formula, space group, case, theory, computed band gap [eV], expt.
Au₃Ag₂, "C2/m, monoclinic", -, HSE06, 0.00, -
Ba₃In₂O₆, "I4/mmm, tetragonal", "[110], [001] shear strain component = +4.5%", HSE12, 2.54, "unstrained Ba3In2O6 (tetragonal, I4/mmm): band gap = 2.8 eV (powder)"
NaIrF₆, "R-3, rhombohedral", -, SCAN+rVV10, 0.00, -
MgOF, "C2/m, monoclinic", -, DD-RSH-CAM, 9.25, -
Y₂BiO₂, "I4/mmm, tetragonal", under biaxial strain of +1.2% in the (100) plane, HSE06, 0.00, "unstrained Y2BiO2 (I4/mmm): band gap = 0 eV (a metal, no gap)"
LiScSn₂O₆, "R3, rhombohedral", +1.2% strain applied along the [0001] axis, HSE06, 4.34, -
L10 iron platinum, -, pressurized to 6 GPa, HSE06, 0.00, -
MgZn2S3, R3m, -, mTASK, 4.52, -
Ba2Ga4SeS3Te4, Pm, -, PBE0, 2.75, -
sodium ozonide (NaO₃), "P2₁, monoclinic", +0.5% strain applied along the [001] axis, PBEsol, 0.00, -
carborundum (SiC), "Imm2, orthorhombic", pressurized to 8 GPa, B3LYP, 1.74, "SiC (6H, P63mc) at ambient pressure: band gap = 3.02 eV"
ordered PbS₀.₆Se₀.₄, "R-3m, rhombohedral", -3% strain applied along the [0001] axis, HSE06, 0.52, -
ordered Mg₀.₇₅Zn₁.₂₅Ge, "P-43m, cubic", -, N12-SX, 0.00, -
aluminium niobate (AlNbO₄), "I-4m2, tetragonal", -, HSE06, 3.03, -
Ge5C3, Cm, -1% biaxial strain in the (001) plane, HSE06, 0.00, -
zirconium trisulphide (ZrS₃), "P2₁/m, monoclinic", -, LDA, 0.95, band gap = 1.91 eV
Y2SSe2, C2/m, on the lattice of Sc2SSe2, DD-RSH-CAM, 1.44, -
Al3P2Sb, Cm, -, HSE06, 1.20, -
Mg2Cd2S3Se, P3m1, -, MS2, 1.77, -
ordered AlP₀.₅As₀.₅, "R3m, rhombohedral", using the Ga₂PAs cell parameters, M06-HF, 6.03, -
aluminium arsenide (AlAs), -, under biaxial strain of +1% in the (111) plane, DSH, 2.26, unstrained AlAs (F-43m): band gap = 2.17 eV (298 K)
ordered Mg₀.₂₅Cd₀.₇₅O, "P-43m, cubic", -, B3PW91, 2.11, -
Sc₂GaN₃, "P2₁/m, monoclinic", using the Sc₂InN₃ cell parameters, M06-2X, 4.74, -
ZrAlC, P4/nmm, -, TM, 0.00, -